Calculated properties

We ran r²SCAN+rVV10 on Rb2SnAs2 (#72) and found that its volume per atom is 35.9 Å^3/atom. Measurements on it find a volume of 36.15 Å³/atom (diffraction).